Computed values

crystal, space group, system, theory, calculated band gap [eV], experiment
Ga2NAs, -, "(11-20) slab, thickness ≈ 7 Å, indices referred to the ordered cell, P substituted for the outermost As", HSE06, 1.3, -
WVO4, Cmmm, "(010) surface, 10.3 Å film", WC, 0.0, -
NiRu, No. 166, "(11-20) surface, d_slab = 5.2 Å", WC, 0.0, -
ordered Ge0.5Si0.5O2, No. 14, "(001) surface, d_slab = 4.7 Å", HSE06@PBE, 6.3, -
ordered ZnS0.5Se0.5, No. 160, "(11-20) surface, d_slab = 3.9 Å", HSE06@PBE, 3.7, -
NaAgGa2Br8, No. 38, -, PBE0, 4.8, -
monoclinic HfO2, No. 14, "(010) surface, d_slab = 10.3 Å", HSE06@PBE, 3.3, "bulk HfO2 (monoclinic, P21/c): band gap 5.7 eV"
ordered Ge0.75Si0.25O2, No. 12, -, PBEsol, 2.2, -
AlNbN2Br2, Pm, "sheet, 2 layers", HSE06, 2.0, -
CdGeP2 chalcopyrite, -, "(110) surface, d_slab = 4.0 Å", GLLB-SC, 2.3, "CdGeP2 (chalcopyrite, I-42d): band gap 1.72 eV (300 K, direct, undoped)"
HfSiC2, No. 160, "(11-20) surface, d_slab = 8.3 Å", HSE06@PBE, 1.4, -
Ti2Nb5, No. 12, -, LDA, 0.0, -
ordered W0.5Mo0.5Te2, -, 2D sheet, PBE, 1.2, -
TiCuAl2, No. 31, "(100) surface, d_slab = 4.1 Å", PBEsol, 0.0, -
Sb3GaSe3STe2, -, 2D sheet, BLYP, 0.3, -
SnSSe, No. 12, "2D sheet, 2 monolayers", PBE+D3(BJ), 0.9, "SnSSe (alloy, P-3m1): band gap 1.59 eV (nanostructure, diffuse reflectance)"